First-principles data

* Ni in Fm-3m, germanium replacing nickel at the pure edge (1/2)⟨110⟩ dislocation, b = 1/2⟨110⟩, line direction ⟨112⟩, slip plane (111), defect spacing of 8.7 Å along the line: RPBE (remark: the same calculation in r2SCAN missed its lab check) segregation energy to the dislocation, sign chosen so that positive means attraction 0.18 eV
* alpha-O2Te, yttrium substitutional on tellurium, chemical potentials referenced to the elemental phases: DFT-HSE06 (remark: a hybrid suits this metal reservoir poorly; not checked against measurements) formation energy with the Fermi level at midgap -7.05 eV, defect charge state q (EF at midgap) -1 e, energy of formation for net charge -1 with the electron chemical potential at the VBM -4.95 eV
* H-saturated Si(100)-2×1 (two H per dimer, one on each Si), band of the C-H stretch of CH2 bonded to two C (mixed with the antisymmetric C-H stretch of CH2 bonded to C and Si; one mode per cell) at the reacting site after the step Si-H* + Si(nPr)Cl3 → Si-Si(nPr)Cl2* + HCl, A_cell = 1.2 nm²: DFT-PBEsol (remark: not checked against measurements; the product may have lower forms) infrared band strength per cell for out-of-plane polarisation 0.0 km/mol
* Cu_5 on clean β-Mo2N(001), most stable structure located, not reacted with the substrate: DFT-PBEsol (remark: the same calculation in r2SCAN+rVV10 missed its lab check) island binding energy per atom with respect to well-separated adatoms (> 0 if bound) 0.12 eV, energy to remove one atom from the cluster as an isolated adatom 0.38 eV, formation energy per atom with respect to bulk metal 0.33 eV, mean adsorption energy per atom relative to free atoms (positive = exothermic) 3.75 eV, energy to split into supported clusters of 3 and 2 atoms 1.12 eV
* free-standing fluorite (Fm-3m) CeO2(110) slab with 8 cation layers, uncapped, lattice free to relax in plane, pre-relaxation areas: HSE06 on r2SCAN+rVV10 geometries (remark: this method missed its lab check; the k-mesh can miss a band edge) bulk-referenced ionization potential (average of the two surfaces) 6.13 eV
* one K atom on free-standing pristine monolayer 1H-MoTe2: HSE06+rVV10 on r2SCAN+rVV10 geometries (remark: the same calculation in r2SCAN+rVV10 missed its lab check) depth of the deepest binding site below the free-atom energy (positive if bound) 1.56 eV, saddle-point energy for permeation relative to the free atom 3.58 eV
* stepped 4H-SiC(0001) surface with bilayer steps, H-terminated except at the reaction site, reaction SiH2(g) + CH3* → CH2(SiH3)* (insertion in a surface bond) at a surface C atom at a step's edge, H bonded to a neighbouring C, A = 2.62 nm² per cell: r2SCAN+rVV10 (remark: not checked against measurements) activation energy from the adsorbed state 1.05 eV, barrier for the reverse reaction 2.73 eV
* C2H2 on clean TiN(100), coverage 0.86 × 10¹⁴ cm⁻², molecular state: r2SCAN+rVV10 (remark: this method missed its lab check) adsorption energy (negative if bound) -0.97 eV
* B33 HfNi in Cmcm, a < c < b: DFT-r2SCAN cell parameter a 3.213 Å, length of lattice vector b 9.829 Å, lattice constant c 4.049 Å; vs lab value: a = 3.202, b = 9.758, c = 4.095 Å (polycrystal, 295 K, X-ray diffraction, on the paper's own axes)
* amorphous InGaZnO4 of low density (5.24 g/cm³), O atom (bonded to 2 In, 1 Ga and 1 Zn; 3.88 Å from the defect) at interstitial H (charge +1; as a hydroxyl; nearest metals In at 2.4 Å, In at 2.6 Å, Ga at 2.9 Å, Ga at 3.0 Å and Zn at 3.2 Å): DFT-r2SCAN (remark: not checked against measurements; a learned potential made the glass; without the cell's charged background, about 0.2 eV higher per unit of positive charge; with the core hole its sign may differ) ΔEB(O 1s, initial state) with respect to the pristine-film O average 0.25 eV, initial-state ΔBE(O 1s) vs. the same atom without the defect 0.08 eV
* the gas-phase reaction AlH2(OEt) → AlH2 + OEt: a collision-limit estimate on PBE0-D3(BJ) (remark: not checked against measurements) upper-limit estimate of log10(k∞ / s⁻¹) at T = 200 °C -31.4, upper-limit estimate of log10(k∞ / s⁻¹) at T = 300 °C -22.6, upper-limit estimate of log10(k∞ / s⁻¹) at T = 400 °C -16.5
* amorphous indium gallium zinc oxide with an atomic ratio of In:Ga:Zn = 1:2:1, O atom (bonded to 1 In and 2 Zn; 2.78 Å from the defect) at an O vacancy holding one H (charge +1; as H on metal; the missing O was bonded to 1 Ga and 3 Zn; nearest metals Zn at 1.7 Å, Zn at 1.9 Å, Zn at 2.1 Å, Ga at 2.7 Å and In at 3.5 Å): DFT-r2SCAN (remark: such values missed their lab check; a learned potential made the glass) nuclear quadrupole coupling constant C_Q of ¹⁷O 4.79 MHz, ηQ 0.23
* MoSi2 in I4/mmm, randomly distributed B_Si substitutional defects, 5.8 defects per 100 lattice sites, i.e. 9% of the Si sublattice: r2SCAN on PBEsol geometries rough proportion of the projected density of states (PDOS) at the Fermi energy due to molybdenum 97 %, rough proportion of the projected density of states (PDOS) at the Fermi energy due to silicon 2 %, rough proportion of the projected density of states (PDOS) at the Fermi energy due to boron 1 %
* solid In(CH2tBu)2(acac) (CH2tBu has SMILES CC(C)(C)[CH2-]), molecular crystal, space group P-1, 2 formula units per primitive cell: r2SCAN+rVV10//rev-vdW-DF2 (remark: the same calculation in rev-vdW-DF2 missed its lab check on differences between like compounds) ΔE_sub (static, no vibrations) 129.8 kJ mol⁻¹, ΔH_subl at T = 298 K 124.9 kJ mol⁻¹
* first intermediate in the aqueous cleavage of the Si-N bond of Si(NH2)3-NH2 (a cluster model of silicon nitride) by H3PO4 with H3O⁺, 3 further explicit waters, etchant at 1 mol/L, its parts already together, associative path; at this point: adduct: B3LYP-D4/C-PCM interatomic distance r(Si-N) for the bond to the departing group 1.941 Å, internuclear separation R(Si–O) of the new bond 1.844 Å, angle of the new bond relative to the bond to the leaving group 177 deg
* gas-phase dissociative ionization e⁻ + Ti(NMe2)2(OH) → Ti(NMe2)(OH)⁺ + NMe2 + 2 e⁻: ωB97M-V//ωB97X-D3(BJ) (remark: not checked against measurements) 0 K thermochemical threshold energy 9.63 eV
* gas-phase dissociative ionization e⁻ + SiH3(OtBu) → SiH3⁺ + OtBu + 2 e⁻: ωB97M-V//ωB97X-D3(BJ) (remark: not checked against measurements) 0 K thermochemical threshold energy 12.73 eV
* adsorbate-free monoclinic HfO2(001) surface, ordered monolayer of the phosphonic acid C18H39O3P (R-PO(OH)2 → RPO3H* + H*, R = octadecyl, H* on a surface anion): BEEF-vdW on rev-vdW-DF2 geometries (remark: this kind of calculation missed its lab check; at one density or more, protons moved, so the layer isn't quite the equation's product; at one density or more, includes a rearrangement of the surface) surface coverage giving the lowest energy per molecule, out of 2.53 and 3.79 2.53 molecules/nm²
* bare C54-TiSi2(001), reaction MoO2Br2 → MoO2* + Br* + Br* (in which further bonds part too), 1.57 nm² cell, gas at 10 Pa: transition-state theory on rev-vdW-DF2//r2SCAN+rVV10 (remark: this method missed its lab check on sticking probabilities; a lower path may exist; includes a rearrangement of the surface; its electronic state is in doubt; other bonds change too; the slab has a lower form) Arrhenius activation energy of the surface reaction starting from the adsorbed state at 250 °C 0.15 eV, log10 of the first-order rate constant for reaction of the adsorbed species, in s⁻¹, at 250 °C 11.9
* amorphous In-Ga oxide (In:Ga = 3:1), O atom (bonded to 1 In and 2 Ga; 3.27 Å from the defect) at an O vacancy (charge +2; the missing O was bonded to 2 In and 1 Ga; nearest metals In at 2.1 Å, Ga at 2.4 Å, In at 2.8 Å, In at 3.1 Å and In at 3.5 Å): LAK on r2SCAN geometries (remark: such values missed their lab check; a learned potential made the glass; includes a lasting rearrangement of the glass) nuclear quadrupole coupling constant C_Q of ¹⁷O 4.76 MHz
* Si(NH2)3-OSiH3 + OH⁻ reaction in water (Si–O cleavage, silicon oxynitride cluster model), microsolvated by 3 extra waters, 1 mol/L etchant, associative route: ωB97M-V/SMD//B3LYP-D4 (remark: this method missed its lab check; the change with temperature is unreliable) maximum Gibbs energy rise from the reactants or any minimum to a later transition state at 80 °C 78.9 kJ mol⁻¹, log10 of the Eyring rate constant per bond (s⁻¹) at 80 °C and 1 M etchant 1.2
* amorphous SiO2 surface model (OH coverage = 4.1 nm⁻²), band of the bend of OH bonded to Si (mixed with the Si-O stretch of OH bonded to Si; motion of the slab's own bonds; the lower in wavenumber of 2 such; one mode per cell) at the reacting site before the step O-H* + Si2Cl6 → O-Si(SiCl3)Cl2* + HCl (SiCl3 = trichlorosilyl), A_cell = 1.5 nm²: rev-vdW-DF2 (remark: such values missed their lab check in r2SCAN+rVV10; one small patch, and a learned potential made the glass; less sure, as it couples to atoms that were held) vibrational frequency in the harmonic approximation 817 cm⁻¹
* gaseous GeFI, name: fluoroiodogermylene: r2SCAN-D4//ωB97X-D3(BJ) (remark: not checked against measurements; probably a little low, as the bonds to iodine come out too short) E(neutral) − E(anion) with both at the neutral equilibrium geometry 1.24 eV, VDE (anion) 1.60 eV
* 180° domain wall on (110) in ferroelectric orthorhombic Pca2_1 HfO2 with Al substituted for Hf at the wall, with the tetragonal pattern reversed and the polar layers in register, charge -1, defect at (0, 0, 0) of the non-polar parent's cell, one defect per 73 Å² of wall, wall moving with oxygen crossing the cation plane: r2SCAN+rVV10 (remark: not checked against measurements; depends on the cell's width) intrinsic domain-wall motion barrier (no defect) for the same wall area 0.264 eV